First-principles data

Ba2AlO3Cl [P4/nmm]; sX-LDA; theoretical lowest direct band-gap energy E_dir 4.876 eV
MgSiAsP [I212121]; DD-RSH-CAM; theoretical lowest direct band-gap energy E_dir 2.008 eV
chalcopyrite BeSnAs2 [I-42d, no. 122]; PBEsol+D3; theoretical lowest direct band-gap energy E_dir 0.881 eV
tetragonal ordered Mg0.6Zn0.4Te [I-4m2, no. 119]; HSE12s; theoretical lowest direct band-gap energy E_dir 2.674 eV
Ba4Zn2Bi3P [Cm]; HSE06; theoretical lowest direct band-gap energy E_dir 0.917 eV
tetragonal Ac2SeSBr2 [P-4m2, no. 115], (001)-plane biaxial strain: +1.5%; HSE12; theoretical lowest direct band-gap energy E_dir 4.434 eV
orthorhombic Ag3PSe4 [Pmn21, no. 31]; HSEsol; theoretical lowest direct band-gap energy E_dir 1.462 eV
rhombohedral ordered Hg0.75Zn0.25S0.25Te0.75 [R3m, no. 160], (11-20)-plane biaxial strain: +1.2%; HISS; theoretical lowest direct band-gap energy E_dir 0.749 eV; total energy per atom referenced to zero strain 2.268 meV atom⁻¹; direction-averaged in-plane stress σip (positive for tension) 0.997 GPa
BeAg2TiS4 [I-42m], -3% uniaxial strain along [100], other dimensions held; HSE06; theoretical lowest direct band-gap energy E_dir 2.246 eV; total energy per atom referenced to zero strain 5.099 meV atom⁻¹; uniaxial stress σ (positive in tension) -2.700 GPa
trigonal ordered In0.5Ga0.5P [P3m1, no. 156], [1-100] axis strained uniaxially by -1.5%; r2SCAN; theoretical lowest direct band-gap energy E_dir 1.003 eV; vs observed: unstrained In0.5Ga0.5P (alloy, F-43m): band gap = 1.9 eV (298 K, direct, random alloy (disordered Ga/In))
tetragonal Sr2CuInO3S [P4/nmm, no. 129]; AM05; theoretical lowest direct band-gap energy E_dir 0.737 eV; vs observed: band gap = 2.29 eV (powder, diffuse reflectance)
Ga2BNP2 [Cm]; revPBE0; theoretical lowest direct band-gap energy E_dir 2.150 eV
monoclinic Ga2SeTe2 [Cc, no. 9], ε_biax = -1.5% in the (010) plane, all other strains zero; GW (G0W0 from r2SCAN); theoretical lowest direct band-gap energy E_dir 2.098 eV; vs observed: unstrained Ga2SeTe2 (defect zincblende with ordered vacancy planes, F-43m): band gap = 1.22 eV (optical transmission and reflectance)
2H-carborundum, (11-20)-plane biaxial strain: -1.5%; r2SCAN; theoretical lowest direct band-gap energy E_dir 4.369 eV; vs observed: unstrained SiC (cubic, F-43m): smallest direct gap = 6.0 eV (300 K)
monoclinic Ga2Si2O7 [C2/m, no. 12], same cell size and shape as In2Si2O7; HSE06; theoretical lowest direct band-gap energy E_dir 3.948 eV
CdSiO3 [Ibam]; GW (G0W0 from r2SCAN); theoretical lowest direct band-gap energy E_dir 5.066 eV; vs observed: CdSiO3 (P21/c): band gap = 5.1 eV (powder, 10 K, synchrotron UV-VUV luminescence excitation edge)